First-principles data

crystal & space group & theory & remark & result \\
\hline
orthorhombic CsCuHfS$_3$ & Cmcm & r²SCAN & - & ΔE for S(s) release 1.64 eV per atom; mass of sulfur liberated in step 1 relative to initial sample mass 3.9 % \\
tetragonal RhSn$_4$ & I4$_1$/amd & r²SCAN & - & mass density 7.85 g/cm³; energy above the convex hull of competing phases 99 meV/atom; cohesive energy 3.84 eV per atom; DOS at E$_F$ 0.50 per eV per atom \\
orthorhombic Sr$_2$ZnF$_6$ & Cmce & a Pourbaix diagram (r²SCAN, with tabulated energies of ions and oxides) & - & maximum percentage of non-O, non-H atoms lost to dissolution or gas evolution over pH 5 to 9 and potentials of 0.6 to 1 V 100 %; Pilling–Bedworth-type ratio (O-containing solid product volume over parent volume) at the point of lowest stability in the pH 5 to 9, 0.6 to 1 V window 0.2; worst-case driving force for decomposition in water (5 ≤ pH ≤ 9, 0.6 to 1 V) 0.28 eV per atom; log10(max. solubility in mol/kg) within the Pourbaix window of pH 5–9 and 0.6 to 1 V 0.00 \\
trigonal PbPt$_3$Se$_5$ & P31m & r²SCAN & - & volume 21.9 Å³/atom \\
orthorhombic NaAgO$_2$ & Cmme & r²SCAN & - & mass density 5.03 g/cm³ \\
NaMnSi2O6 & C2/c & GGA-PBE & - & formation enthalpy -2.35 eV per atom \\
Ni2OF2 & P-3m1 & r²SCAN+rVV10 & - & formation enthalpy -1.78 eV per atom \\
monoclinic Sr$_2$BC$_2$N$_2$(CN) & C2 & r²SCAN & - & formation enthalpy -0.42 eV per atom \\
hexagonal KTaSe$_3$ & P6$_3$mc & HSE & - & calculated band-gap energy 0.22 eV \\
hexagonal HfFeGe & P$\bar{6}$2m & r²SCAN & - & net magnetization 0.00 Bohr magnetons per atom \\
tetragonal Dy$_2$MgGe$_2$ & P4/mbm & r²SCAN & 4f levels left out & calculated band-gap energy 0.00 eV \\
cubic rubidium hexaiodoplatinate(IV) & - & GGA-PBE & - & formation enthalpy -0.79 eV per atom \\